KBiSSe (11-20) in R3m, No. 160, 8.3 Å slab; HSE06; mean nearest-neighbour distance 2.735 Å; z_max − z_min of the slab's atomic positions 6.970 Å; closest atom–atom distance 2.534 Å
K4BeP2 (11-20) in R-3m, No. 166, 8.3 Å slab; r²SCAN+D3(BJ)-ATM; VBM depth below vacuum 2.75 eV
Li2CaAg2As2 (10-11) in R-3m, No. 166, 11.2 Å slab; GAM; EA 3.37 eV
TaNb4 (001) in I4/m, No. 87, 8.2 Å slab; r²SCAN; mean density of states in a window of roughly ±0.2 eV centred on E_F 0.890 states/eV per atom
Si4C3Ge in Amm2, No. 38; vdW-DF-cx; mean density of states in a window of roughly ±0.4 eV centred on E_F 0.108 states/eV per atom
YCu3P2 (11-20) in P-3m1, No. 164, 3.9 Å slab; PBEsol; surface energy 1.15 J/m²
HfSeH2 in R3m, No. 160, neutral missing H atom (v_H) (site 2 of 2), 32-atom supercell, referenced to the pure elements; r²SCAN+D3(BJ) (remark: doubtful: it includes the strain energy of another functional's geometry); energy of formation 0.52 eV
MgIr2Sn2 (0001) in P-3m1, No. 164, 10.8 Å slab; TM (remark: doubtful: it includes the strain energy of another functional's geometry); surface energy 1.09 J/m²
ScCo2ZnGe2 in P-3m1, No. 164, substitutional Cd on the Zn site (Cd_Zn), 1/6 substitution; r²SCAN; unit-cell parameter a 3.996 Å; unit cell dimension c 6.282 Å; mean dopant-site bond length (CN = 14) 2.735 Å; relative change in volume per atom 1.323 %
Ba6Zn2HgIn3 in Immm, No. 71; LDA; calculated energy band gap 0.00 eV
Ni3Bi2Se2 in I213, Te substituting for Se, 1 in 8; r²SCAN; substitutional energy 0.65 eV
Ag5Cu in P4/mmm, No. 123, neutral missing Ag atom (v_Ag) (site 3 of 3), periodic cell with 24 atoms; HSEsol; mean density of states in a window of roughly ±0.4 eV centred on E_F 0.234 states/eV per atom
Fe4Pt5 in I4/mmm, No. 139; HSE06; calculated energy band gap 0.00 eV
Sr2SnO4 in Cmce, Y substituting for Sr, 1 in 8; HSE06; calculated largest energy gap near the Fermi level 3.921 eV; calculated occupied-unoccupied gap 0.000 eV; vs lab value: undoped Sr2SnO4 (Cmce): optical gap 4.6 eV (roughly, at an unstated temperature, by optical absorption)
AlB2-type ytterbium diboride, neutral missing Yb atom (v_Yb), periodic cell with 54 atoms; HSE06; mean density of states in a window of roughly ±0.4 eV centred on E_F 0.249 states/eV per atom
PbO (lead(II) oxide) in P212121, No. 19, (100) slab, 7.9 Å slab; GAM; calculated E_g^dir 1.721 eV; vs lab value: bulk PbO (P4/nmm): smallest direct gap 2.84 eV (300 K, optical absorption)
Hf2Ir in Fd-3m, No. 227; HSE06 (remark: doubtful: it includes the strain energy of another functional's geometry); formation energy per atom -0.81 eV/atom
WMo2Ge3Si3 in Cm, neutral Mo vacancy (next to 6 Ge and 4 Si), 27-atom cell, from the pure elements; HSE06 (remark: doubtful: it includes the strain energy of another functional's geometry); energy of formation 3.32 eV
Hf3ZrRh2 in P4mm; GAM; mean density of states in a window of roughly ±0.4 eV centred on E_F 0.854 states/eV per atom
Ag2InGaTe4 (100) in I-42m, No. 121, 12.5 Å slab; r²SCAN; surface energy 0.49 J/m²
CoPdZn2 in P4/mmm, (110) surface, 4.1 Å film; PBEsol; net magnetic moment μ 0.31 μ_B/atom
SrZnGa2 in Cmcm, No. 63; PBEsol; lowest q = 0 optical phonon frequency ν_opt (minus sign if imaginary) 71.18 cm^-1
MgCdHgS3 in Imm2, No. 44; LDA (remark: doubtful: it includes the strain energy of another functional's geometry); formation energy per atom -0.79 eV/atom
PtCu4Ga (10-10) in P-3m1, No. 164, 10.8 Å slab; PBEsol; mean density of states in a window of roughly ±0.2 eV centred on E_F 0.353 states/eV per atom
MnRhTe (110) in F-43m, No. 216, 8.6 Å slab; PET-OMat-S (machine-learned potential); surface energy 0.80 J/m²
RhGa4 in P-421c, (001) surface, 13.0 Å film; r²SCAN; mean nearest-neighbour distance 2.517 Å; z_max − z_min of the slab's atomic positions 11.97 Å; closest atom–atom distance 2.477 Å
FeMn3Co2Pt4 in Amm2, No. 38; PBEsol (remark: not the ground state); mean density of states in a window of roughly ±0.4 eV centred on E_F 1.117 states/eV per atom; spin polarisation in the vicinity of the Fermi level -1.47 %; largest atomic spin magnetic moment 3.661 μB; excess enthalpy over a mechanical mixture of Amm2 FeCo5Pt4 and Amm2 FeMn5Pt4 20.08 meV per atom
CoNi5 in Amm2, No. 38, substitutional Pd on the Ni site (Pd_Ni) (site 5 of 5), 1/30 substitution; r²SCAN+rVV10; mean density of states in a window of roughly ±0.4 eV centred on E_F 1.244 states/eV per atom; spin polarisation in the vicinity of the Fermi level -76.35 %; total spin magnetic moment of the cell 32.25 μB; largest atomic spin magnetic moment 2.049 μB
LiAg3Cl4 in I-42m; MACE-MPA-0+D3(BJ) (machine-learned potential) (remark: without LO-TO splitting); highest optical phonon frequency at Γ 350 cm^-1
tetragonal sodium borohydride in P42/nmc, No. 137; WC (remark: doubtful: it includes the strain energy of another functional's geometry); formation energy per atom -0.33 eV/atom; vs lab value: NaBH4 (cubic, Fm-3m): formation enthalpy -192 kJ/mol
CeS2 (cerium disulfide) in P4/nmm, No. 129, substitutional Se on the S site (Se_S) (8-fold site), 1/16 substitution; MGGAC (remark: doubtful: the cells may be in different spin or electronic states, so their differences needn't come from the stated change); total spin magnetic moment of the cell 6.352 μB
NbW, (111) film, about 7 Å thick; HSE06; vacuum work function 3.38 eV